DFT results

Experimentally, CdO (Fm-3m) has a volume of 12.94 Å³/atom (diffraction). We ran r2SCAN meta-GGA on zinc-blende CdO and found that its mean atomic volume is 16.5 Å³ per atom.
When CsBiMo₂O₈ (P3̄m1) (at the lattice parameters of CsInMo₂O₈) is calculated with SCAN, the average electron effective mass is 1.27 m_0.
Experimentally, Pb0.5Sr0.5TiO3 (alloy) has an optical gap of 3.55 eV (film). We ran HSE06 hybrid DFT on PbSrTi₂O₆ (P6̄m2) and found that its theoretical electronic band gap is 3.06 eV.
We ran SevenNet-l3i5 (machine-learned potential) on TiNb₂N₃ (C2/m) (+0.5% (001) biaxial strain) and found that its mean atomic volume is 10.6 Å³ per atom.
When W2MoS9 (Cmmm) is calculated with DFT (PBEsol), the mean atomic volume is 27.3 Å³ per atom.
When PtPdSi (F4̄3m) (uniaxial strain ∥ [001]: +3%) is calculated with DFT (PBE), the density is 11.59 g/cm³, the average distance from each atom to its closest neighbor is 2.485 angstrom, the distance from palladium to the closest atom in its first coordination shell is 2.485 angstrom, the longest Pd–neighbour distance in the first coordination sphere is 2.485 angstrom and the ⟨ε⊥⟩ is -1.513 %.
We ran MACE-MPA-0 (machine-learned potential) on Al₆PAs₃Sb₂ (P3m1) and found that its softest optical mode frequency at q = 0 (negative if unstable) is 43.79 cm⁻¹.
We ran PET-OMat-S (machine-learned potential) on ScTiN2 (P4/mmm) (at 5 GPa) and found that its softest optical mode frequency at q = 0 (negative if unstable) is 279.7 cm⁻¹.